Computed values

alpha-scandium by GGA-PBE (remark: without LO-TO splitting) => maximum zone-center phonon frequency (no LO-TO splitting) 227 cm⁻¹; vs lab value: highest zone-centre phonon = 230.5 cm⁻¹ (inelastic neutron scattering)
Ti2GaB (P63/mmc) by PET-OMAD-S (machine-learned potential) => incompressibility 111 GPa
CaFe₂O₄ (monocalcium ferrite) (Cmcm), ε_[001] = -1%, uniaxial by rigid-ion Morse (force field) => volume 10.3 A^3/atom
Li4NCl (R-3m), -3% biaxial strain in the (0001) plane, other dimensions held by GLLB-SC => electron band mass 0.47 mₑ
ordered Zr₀.₅Hf₀.₅O₂ (I4̄m2) by PBE+U => volume 14.5 A^3/atom
ordered ZrTeSe₀.₅S₀.₅ (P3m1) by PBE+D3(BJ) => density 5.873 g/cc, nearest-neighbor distance averaged over all atoms 2.708 Å, unit-cell parameter a 3.776 Å, unit cell dimension c 12.57 Å, avg. NN distance at the Zr site (6 neighbors) 2.757 Å
AlGaO₆W (P4̄2₁m), (001) biaxial strain, ε = -1% by GGA-PBE => unit-cell parameter a 4.542 Å, unit cell dimension c 8.908 Å, density 6.806 g/cc, nearest-neighbor distance averaged over all atoms 1.917 Å, shortest Ga–neighbor distance in the first coordination shell 1.957 Å, longest center-to-vertex distance in the Ga coordination polyhedron 2.033 Å
KLaSe₆Sn₂ (P4/mmm) by r²SCAN (remark: doubtful) => electronic density of states near the Fermi level (within about 0.2 eV) 0.250 states/eV per atom
Fe₃Mn (C2/m) by DFT-LDA => electronic density of states near the Fermi level (within about 0.2 eV) 1.623 states/eV per atom, mean Fermi speed 2.944 10⁵ m/s, max. atomic spin moment m_s 0.000 μB
NbO₈V₂W (Cmm2) by WC => electronic density of states near the Fermi level (within about 0.4 eV) 0.431 states/eV per atom, spin polarization near the Fermi level 10.74 %, max. atomic spin moment m_s 1.391 μB
InNbO₄ (indium orthoniobate) (P4̄m2) by optB88-vdW => formation enthalpy -2.41 eV atom⁻¹
ordered Si₀.₅Ge₀.₅ (R3m) by GGA-PBEsol (remark: without LO-TO splitting) => maximum zone-center phonon frequency (no LO-TO splitting) 462 cm⁻¹; vs lab value: Si0.5Ge0.5 (diamond-type random alloy, Fd-3m): highest zone-centre phonon = 490 cm⁻¹ (film, 300 K, Raman scattering)
ordered Hf₀.₇₅Ti₀.₂₅SSe (P3m1) by r2SCAN0 => calculated minimum direct band gap 1.798 eV
BaBiBrO₂ (I4mm) by BLYP => volume 26.1 A^3/atom
Cd3Be3S5Se (P3m1), +2% uniaxial strain along [0001] by DFT-LDA => electron band mass 0.20 mₑ
IrPt₂ (Immm), (001) biaxial strain, ε = +3% by DFT-LDA (remark: doubtful: the average over energy may be far from the value at the Fermi level itself, and can even change the other way) => electronic density of states near the Fermi level (within about 0.2 eV) 1.767 states/eV per atom